Simulation summary

compound & symmetry & system & lab value & functional & result \\
\hline
PbZrO$_3$ & Pnma & - & PbZrO3 (Pbam): density 8.3 g/cm³ & r2SCAN meta-GGA & density 7.59 g/cm³; energy above competing phases 112 meV/atom; cohesive energy 6.04 eV/atom \\
Pb$_4$HgS$_5$ & Amm2 & - & - & r2SCAN+rVV10 & volume 26.1 Å³/atom \\
LiSbO$_3$ & R-3 & - & LiSbO3 (Pnna): volume 10.78 Å³/atom (diffraction) & HSE06 hybrid DFT & volume 11.4 Å³/atom \\
Fe$_3$VO$_6$ & C2 & - & - & r2SCAN+U & magnetisation 0.21 T \\
La$_2$I$_5$ & P2$_1$/m & - & - & r2SCAN+rVV10 & largest atomic moment 0.20 μB; magnetisation 0.04 T; lead of parallel spins over the best other order 0.0 meV per magnetic atom \\
Si2B2O7 & Cm & - & - & r2SCAN meta-GGA & volume 22.8 Å³/atom \\
RbLiF2 & Fd-3m & - & - & GGA-PBE & density 3.08 g/cm³; energy above competing phases 144 meV/atom; cohesive energy 3.83 eV/atom \\
CrNbVO6 & P42nm & transition: Curie & - & r2SCAN fit to orders, Monte Carlo & Curie temperature by the fit to orders 131 K \\
IrSeCl & P6$_3$mc & - & - & r2SCAN+rVV10 & density 8.07 g/cm³; cohesive energy 4.39 eV/atom \\
CaCu4P2 & R-3m & - & - & r2SCAN+rVV10 & volume 14.5 Å³/atom \\
LaGaO3 & I4/mcm & - & LaGaO3 (perovskite, Pnma): density 7.208 g/cm³ (from unit-cell volume) & r2SCAN meta-GGA & density 7.26 g/cm³; energy above competing phases 6 meV/atom; cohesive energy 6.02 eV/atom \\
LiVWO6 & Ama2 & - & - & GGA-PBE & net magnetic moment 0.00 μB/atom \\
TlRhSn$_2$S$_6$ & P-31m & - & - & r2SCAN+rVV10 & net magnetic moment 0.00 μB/atom \\
LiAgF$_4$ & P2$_1$/c & - & - & r2SCAN+rVV10 & volume 12.0 Å³/atom \\
Tl$_2$CaO$_2$ & R-3m & - & - & r2SCAN meta-GGA & density 8.14 g/cm³; cohesive energy 4.09 eV/atom \\
ScHfTi & P-6m2 & - & - & the learned potential PET-MAD & height above the crystal of the lowest other structure that a search finds -28 meV per atom \\
GdMgAlTe4 & I222 & - & - & r2SCAN meta-GGA & net magnetic moment 0.00 μB/atom \\
Th2C & Pmmn & - & - & r2SCAN meta-GGA & bulk modulus 74 GPa \\
ordered FeSe$_{0.5}$S$_{0.5}$ & P-6m2 & - & - & r2SCAN meta-GGA & formation energy -0.34 eV/atom \\
LiAlPoTe & I212121 & - & - & an optimally tuned hybrid with spin-orbit coupling & calculated band gap 2.69 eV \\
CoO & P4/nmm & - & CoO (Fm-3m): density 6.39 g/cm³ (293 K) & r2SCAN+U+rVV10 & density 5.62 g/cm³ \\
Na$_6$Si$_2$O$_7$ & P1 & - & - & r2SCAN meta-GGA & net magnetic moment 0.00 μB/atom \\
KLaGeS4 & P21 & - & band gap 3.4 eV (monoclinic) & HISS & calculated band gap by HISS 3.86 eV; calculated excess of the least direct gap over the band gap by HISS 0.12 eV \\
AgCrOF$_2$ & I4/mcm & - & - & r2SCAN+rVV10 & volume 11.4 Å³/atom \\
Co$_3$RuSb$_8$ & P2/m & - & - & r2SCAN meta-GGA & calculated band gap 0.00 eV \\
cubic Rb$_2$TiF$_6$ & - & - & Rb2TiF6 (P-3m1): density 3.6 g/cm³ & r2SCAN+U & density 3.50 g/cm³; energy above competing phases 21 meV/atom \\
SiP2 & P-42m & - & - & r2SCAN meta-GGA & density 2.72 g/cm³; energy above competing phases 132 meV/atom; cohesive energy 3.84 eV/atom; states at Fermi level 0.22 per eV per atom \\
Li$_3$Cr$_3$VO$_8$ & C2/m & - & - & r2SCAN+U & formation energy -2.39 eV/atom \\
Mn$_2$FeO$_6$ & P2 & - & - & r2SCAN+U & calculated band gap 0.58 eV \\
EuIrPt & Imma & - & - & r2SCAN meta-GGA & formation energy -0.81 eV/atom \\
Na2Li5Ca4Bi5 & I-4 & - & - & r2SCAN meta-GGA & density 4.48 g/cm³; energy above competing phases 100 meV/atom; cohesive energy 2.63 eV/atom \\
KNb$_3$O$_8$ & Cmcm & - & - & r2SCAN+rVV10 & net magnetic moment 0.00 μB/atom \\